Computed values

Crystal; Symmetry; System; Theory; Remark; Result; experiment
barium disulfide; I4/mcm, tetragonal; +0.5% (001) biaxial strain; DFT (PBEsol); -; volume 26.8 Å³ per atom; unstrained BaS2 (C2/c): volume = 29.04 Å³/atom (diffraction)
Ba₂CaO₅Si; P4̄2m, tetragonal; -; DFT (PBEsol); -; highest phonon frequency at q = 0 for the cell used in the calculation 860.0 cm⁻¹; -
Pb₃Se₄; C2/m, monoclinic; -; rVV10; doubtful: it includes the strain energy of another functional's geometry; formation energy -0.31 eV per atom; -
ReSSe; P3̄m1, trigonal; -; rVV10; -; "electronic density of states near the Fermi level (within about 0.2 eV) 0.670 states/eV per atom; modulus of rigidity (Hill average) 24.28 GPa; E_Hill 62.61 GPa; elastic stiffness constant C11 158.7 GPa; elastic stiffness constant C12 7.41 GPa; elastic stiffness constant C13 28.36 GPa"; -
GeLa₂MgO₆; R3̄, rhombohedral; -; MS-PBEl; -; volume 11.9 Å³ per atom; -
AlC₂CsO₃S₃; P1, triclinic; -; SevenNet-0 (machine-learned potential); -; "modulus of rigidity (Hill average) 14.31 GPa; E_Hill 35.77 GPa; highest phonon frequency at q = 0 for the cell used in the calculation 1353 cm⁻¹; polycrystalline Poisson's ratio ν (Hill average) 0.249; longitudinal sound velocity vl (polycrystalline) 3.959 km s⁻¹; speed of sound (shear waves, polycrystal) 2.288 km s⁻¹"; -
In2AlP2Sb; Cm; -; PET-OMat-S (machine-learned potential); -; "min. optical phonon freq. at Γ (imag. as negative) 51.71 cm⁻¹; average κL at room temperature 11.53 W m-1 K-1; isotropic average of the lattice thermal conductivity tensor at room temperature in the absence of isotopic disorder 11.59 W m-1 K-1"; -
thortveitite-type scandium pyrogermanate; -; -1.5% (100) biaxial strain; MACE-MPA-0+D3(BJ) (machine-learned potential); -; volume 12.5 Å³ per atom; -
FeHgPt₂; P4/mmm, tetragonal; -; r2SCAN meta-GGA; -; "calculated density 16.84 g/cm³; average nearest-neighbour interatomic distance 2.692 Å; a-axis lattice constant 2.904 Å; unit cell dimension c 7.562 Å; average distance from the Hg site to its 12 nearest neighbors 2.951 Å"; -
Mo2Al; I4/mcm; -; HSE06 hybrid DFT; -; bulk modulus 218 GPa; -
AlBiGaP; Pmm2, orthorhombic; -; r2SCAN meta-GGA; -; "calculated density 5.454 g/cm³; average nearest-neighbour interatomic distance 2.497 Å; a-axis lattice constant 4.154 Å; unit-cell parameter b 4.158 Å; unit cell dimension c 5.935 Å; average distance from the Bi site to its 4 nearest neighbors 2.674 Å"; -
ScYO4; Cm; -; OFR2; doubtful; directionally averaged hole effective mass (harmonic mean) 1.906 m_e; -